Simulation summary

## CdI2-type NiTe₂
optB88-vdW results
volume per atom: 24 A^3/atom
observed: volume 22.94 Å³/atom (diffraction)

## orthorhombic ordered Sr₀.₅Ca₀.₅RuO₃ (#44)
DFT (r2SCAN) results
volume per atom: 12 A^3/atom

## cubic KEuHfWO₆ (#216), at a pressure of 4.5 GPa
MACE-MPA-0 (machine-learned potential) results
volume per atom: 13 A^3/atom

## hexagonal CaInGe (#189)
DFT (r2SCAN) results
volume per atom: 25 A^3/atom